DFT results

With AM05, we obtain for ReO3-type tungstic oxide (biaxial ε_∥ = -0.5%, (001) plane) (remark: without LO-TO splitting) a highest Γ-point phonon frequency of 594 cm⁻¹. With DFT (LDA), we obtain for YScGaN₃ in P3m1 an electron effective mass of 0.34 m0. With rSCAN, we obtain for Pd₃Cu in Cmmm (biaxial ε_∥ = +1.6%, (001) plane) a density of states within about 0.2 eV of the Fermi energy of 1.032 states/eV per atom and an average Fermi velocity of 3.550 10⁵ m/s. Calculations on SrNbO3 in P4/mbm (+0.8% uniaxial strain along [001]) with PET-OMat-S (machine-learned potential) yield an average volume per atom of 14 Å3/atom. Measurements on unstrained SrNbO3 (Pnma) find a volume of 13.07 Å³/atom (diffraction). Calculations on a free-standing 2D crystal of ScSb₃Se₄Te₂ with DFT (PBEsol) yield a computed energy band gap of 0.8 eV. Calculations on Ba₂SrSn₃O₉ in P4/mmm with DFT (r2SCAN) yield an enthalpy of formation of -2.5 eV atom⁻¹. Calculations on ordered Hf₀.₂₅Ti₀.₇₅O₂ in Immm (biaxial ε_∥ = +0.75%, (001) plane) with DFT (PBEsol) yield a hole effective mass m_h* harmonically averaged over directions of 2.320 m0, a strain energy per atom of 2.117 meV/atom and a half-trace of the in-plane stress tensor (compression negative) of 4.498 GPa. With SevenNet-l3i5 (machine-learned potential), we obtain for tin antimonide in Pmna an average volume per atom of 29 Å3/atom. In the lab, SnSb (Fm-3m) shows a volume of 28.79 Å³/atom (diffraction). With r²SCAN+D3(BJ), we obtain for TaMo3S8 in Pmm2 an average volume per atom of 18 Å3/atom. Calculations on cubic CsSnBr3 in Pm-3m (+2% uniaxial strain along [110]) with DFT (PBE) yield a hole effective mass m_h* harmonically averaged over directions of 0.076 m0, a strain energy per atom of 0.833 meV/atom and a σ (uniaxial, tension positive) of 0.328 GPa. With DFT (r2SCAN), we obtain for Hg2SSe in P3m1 (+2% uniaxial strain along [0001]) an average volume per atom of 28 Å3/atom. Calculations on Sb4As3I3 in Cm (+4.5% uniaxial strain along [001], other dimensions held) with PBE+D3(BJ) yield a density of states within about 0.2 eV of the Fermi energy of 0.163 states/eV per atom, a strain energy per atom of 11.05 meV/atom and a σ (uniaxial, tension positive) of 2.533 GPa. With DFT (LDA), we obtain for a free-standing 2D crystal of molybdenum(IV) telluride (biaxial strain ε_∥ = -1%) a min. optical phonon freq. at Γ (imag. as negative) of 120.4 cm⁻¹. Calculations on Hf₃V₂N₅ in Immm with PET-OMat-S (machine-learned potential) yield a bulk modulus B of 239 GPa. Calculations on zinc-blende beryllium sulphide (under uniaxial strain of -1% in the [001] direction) with DFT (r2SCAN) yield a hole effective mass m_h* harmonically averaged over directions of 0.462 m0, a strain energy per atom of 0.578 meV/atom and a σ (uniaxial, tension positive) of -1.276 GPa. Calculations on AlBNP in P3m1 (biaxial ε_∥ = -1%, (0001) plane) with DFT (PBE) yield a strain along the (0001) plane normal of 0.287 %.